Compound, Space group, System, Theory, Remark, Atomic volume [A^3/atom], lab value
BiScO3 (bismuth scandate), No. 140, -, MACE-MPA-0 (machine-learned potential), -, 13.4, BiScO3 (C2): volume = 13.73 Å³/atom (diffraction)
InGa2N3, No. 20, -, PBEsol, -, 12.6, -
InGaAl2O6, R3, -, SevenNet-0 (machine-learned potential), -, 10.1, -
CeIr3B2, No. 191, -, MACE-MPA-0 (machine-learned potential), -, 13.7, volume = 13.48 Å³/atom (diffraction)
Sr3HfTi2O9, No. 123, under an applied pressure of 2.5 GPa, MACE-MPA-0 (machine-learned potential), -, 12.8, -
Zr2Ag, I4/mmm, -, CHGNet 0.3.0 (machine-learned potential), doubtful: it relaxed to a cell whose proportions differ from the given one's by over 8%, 21.2, volume = 21.08 Å³/atom (diffraction)
TaN, P-62m, -, PBEsol, -, 11.2, volume = 11.34 Å³/atom (diffraction)
TiGa2, P6/mmm, -, PBEsol, -, 15.3, -
ordered Si0.5Ge0.125Sn0.375, No. 3, -3% (001) biaxial strain, r2SCAN, -, 24.6, -
TiTaN2, No. 164, -, PBE, -, 10.4, -
L12 TiPt3, -, +0.5% (110) biaxial strain, PBEsol, -, 14.9, unstrained TiPt3 (Pm-3m): volume = 14.80 Å³/atom (diffraction)
Hf4WSi5, No. 166, under an applied pressure of 3 GPa, r2SCAN, -, 17.9, -
Ti2MoNbRu4, No. 47, -1.2% (100) biaxial strain, PBE, -, 14.8, -
B2 RhAl, Pm-3m, -, r2SCAN, -, 13.2, -
ordered HgSe0.2Te0.8, No. 160, -, MACE-MPA-0 (machine-learned potential), -, 35.9, -
CuPt-ordered Ga2PAs, R3m, -, PET-OMat-S (machine-learned potential), -, 22.3, -
Co3Ge2S2, No. 166, +1.2% [0001] uniaxial strain, PET-OMat-S (machine-learned potential), -, 14.0, -
ordered Mg0.5Zn0.5Te, No. 115, -, MACE-MPA-0+D3(BJ) (machine-learned potential), -, 30.9, -
hexagonal zinc telluride, No. 186, -, Stillinger-Weber (force field), -, 28.4, volume = 27.59 Å³/atom (diffraction)
ordered Zr0.75Ti0.25N, No. 166, -, LDA, -, 11.0, -
Mg2CdZn3Se6, No. 156, -0.5% (11-20) biaxial strain, CHGNet 0.3.0+D3(BJ) (machine-learned potential), -, 24.6, -
EuPd2C2, No. 70, -, PBE+U, -, 15.2, -
SrCu2As2, No. 164, -, PBEsol, -, 20.1, -
wurtzite zinc sulfide, No. 186, +2% (0001) biaxial strain, Stillinger-Weber (force field), -, 20.1, unstrained ZnS (P63mc): volume = 19.81 Å³/atom (diffraction)
Pd2B, I4/mcm, -, PBEsol, -, 11.5, Pd2B (Pnnm): volume = 12.47 Å³/atom (diffraction)
Ga3Al2N2Sb3, Cm, -, PBEsol, -, 19.8, -
Fe (iron), No. 225, -, PET-MAD-S 1.6 (machine-learned potential), -, 9.8, volume = 11.58 Å³/atom (diffraction)
ScCu2, No. 139, -, PBEsol, -, 14.6, -
CoNi3B2, No. 42, +0.75% (001) biaxial strain, SevenNet-l3i5 (machine-learned potential), -, 8.8, -
monoclinic aluminum niobate, -, -, PET-OMAD-S (machine-learned potential), -, 11.8, -
rutile germanium dioxide, -, -, r2SCAN, -, 9.3, volume = 9.26 Å³/atom (diffraction)
Zr6MnTe2, P-62m, -, LDA, -, 20.1, -